First-principles data

* BaSrS2 (space group R-3m, rhombohedral): r2SCAN+rVV10 magnetic moment per atom 0.0 μB per atom
* RbNaGe2O5 (space group P21/c): HSE06 V/N 16 Å^3/atom
* iron palladium (FePd) (space group P4/mmm, tetragonal): r²SCAN formation enthalpy -0.1 eV per atom
* La2IrCl2 (space group P-3m1): r²SCAN formation enthalpy -1.8 eV per atom
* Tl5GaS4 (space group Pmmn, orthorhombic): r2SCAN+rVV10 magnetic moment per atom 0.0 μB per atom
* CaMgCl4 (space group P2/m, monoclinic): HSE06 calculated band-gap energy 6.3 eV
* CsRb3Lu4Hf4O16 (space group C2/m): r²SCAN bulk modulus 52 GPa
* Y2NS (space group R-3m, rhombohedral): r²SCAN V/N 18 Å^3/atom
* Ca3CdO4 (space group C2/m): HSE06 formation enthalpy -2.5 eV per atom
* Rb2C2O4 (space group Pbam): r²SCAN formation enthalpy -1.7 eV per atom
* B2 NiGa (space group Pm-3m): revTPSS formation enthalpy -0.5 eV per atom [measured: formation enthalpy = -91 kJ/mol (B2)]
* Pd16S7 (space group I-43m, cubic): r²SCAN formation enthalpy -0.2 eV per atom [measured: formation enthalpy = -579 kJ/mol (give or take 0.016, at 298 K, by high-temperature mixing calorimetry)]
* Y4C4Te (space group P-1, triclinic): r2SCAN+rVV10 bulk modulus 58 GPa
* LuMn26Co27 (space group Pm-3m): PBEsol magnetic moment per atom 1.9 μB per atom
* YHf3N5 (space group Cmcm, orthorhombic): HSE06 calculated lowest direct bandgap 1.51 eV, mass per unit volume 10.23 g/cm3, energy above the convex hull of competing phases -36 meV atom⁻¹
* Al2Ge2O7 (space group P-1, triclinic): HSE06 calculated lowest direct bandgap 5.35 eV
* Ti2Ge2SbTe (space group P4/nmm, tetragonal): r²SCAN modulus of rigidity 44 GPa, Young's modulus E 102 GPa
* GaBrCl2 (space group Fddd, orthorhombic): r2SCAN+rVV10 magnetic moment per atom 0.0 μB per atom
* AgCuZnSiS4 (space group P21/c), (120) surface: r²SCAN surface energy σ 0.3 J/m²
* Co3WN4 (space group Pmn21, orthorhombic), (120)-oriented surface: r²SCAN surface energy σ 1.2 J/m²
* eta-AuSn4 (space group Ccce, orthorhombic), (010)-oriented surface: r²SCAN (remark: on (010), next to Sn) dissociation barrier of adsorbed CO2 (r2SCAN) 1.69 eV, Ea(CO2(g) dissociative adsorption, r2SCAN) 1.63 eV, DFT-r2SCAN transition-state energy for bond cleavage in CO2 1.63 eV
* CaCoPt4AuSn (space group P4/mmm), (112) surface: r²SCAN (remark: on (112), O next to Ca and Pt, H to Pt) final-state energy for H2O dissociation onto adjacent sites (r2SCAN) -0.66 eV
* copper(I) vanadate (Cu3VO4) (space group I-42m, tetragonal), compare: mixture: RPBE against the same mixture relaxed again energy above the competing-phase mixture (RPBE) 99 meV atom⁻¹
* Cs6Sb2Se7 (space group P21): HSE06+D3 calculated lowest direct bandgap 2.30 eV, calculated band gap with SOC 2.24 eV, energy above the convex hull of competing phases 16 meV atom⁻¹